We ran DFT (PBEsol) on TaHfB₄ (Pmmm) and found that its bulk modulus B_0 is 289 GPa. When Sc₆SiGeC₂ (Fm3̄m) ((001) biaxial strain, ε = +1.6%) is calculated with HSE03, the lowest zone-centre optic mode frequency (negative when imaginary) is 78.93 cm⁻¹. When Al7N2P4As (R3m) is calculated with hybrid DFT (HSE06), the mean atomic volume is 17.7 Å3/atom. When W₂Se₃Te (P3m1) ((0001) biaxial strain, ε = -3%) is calculated with optB88-vdW, the theoretical smallest direct gap is 1.357 eV. We ran DFT (PBEsol) on CdHgZn2S4 (R3m) (remark: doubtful) and found that its low-frequency dielectric constant is 12.1. We ran r²SCAN+rVV10 on TlPbRbBr₆ (P312) and found that its formation enthalpy is -1.24 eV/atom. When AlCoO₃ (R3̄) (using the TiAlO₃ cell parameters) is calculated with DFT (r2SCAN) (remark: doubtful: two programs disagree under PBEsol), the theoretical smallest direct gap is 1.914 eV. We ran PET-MAD-S 1.6 (machine-learned potential) on Ga₄InAs₄P (Imm2) and found that its formation enthalpy is -0.42 eV/atom. When SnGe3Si6 (Imm2) is calculated with hybrid DFT (HSE06), the formation enthalpy is 0.05 eV/atom. We ran MACE-MPA-0 (machine-learned potential) on MoBiSr₄H₄ (Cmmm) and found that its formation enthalpy is -0.18 eV/atom. We ran hybrid DFT (HSE06) on Y₂MgB₆ (P6/mmm) and found that its mean atomic volume is 11.3 Å3/atom. As measured, Sb2SeTe2 (R-3m) has a band gap of 0.34 eV (296 K, optical transmission). When tetradymite-type Sb₂SeTe₂ is calculated with HSE06+D3(BJ) (remark: doubtful: the gap is so narrow that the bands may be crossed or inverted), the theoretical smallest direct gap is 0.054 eV. When Li₃Tl₂I₅ (C2/m) is calculated with DFT (r2SCAN), the directional harmonic mean hole mass ⟨1/m_h*⟩⁻¹ is 0.668 m0 and the maximum phonon frequency at Γ (simulation cell) is 308.7 cm⁻¹. We ran LDA (VWN) on ScLaS₂ (R3m) and found that its DOS within ~0.2 eV of E_F is 0.388 states/eV per atom. When cubic Rb₂GeF₆ is calculated with DFT (PBEsol), the lowest zone-centre optic mode frequency (negative when imaginary) is 59.00 cm⁻¹. We ran DFT (LDA) on AlCuNiTi (F4̄3m) (at 12 GPa) and found that its theoretical electronic band gap is 0.00 eV.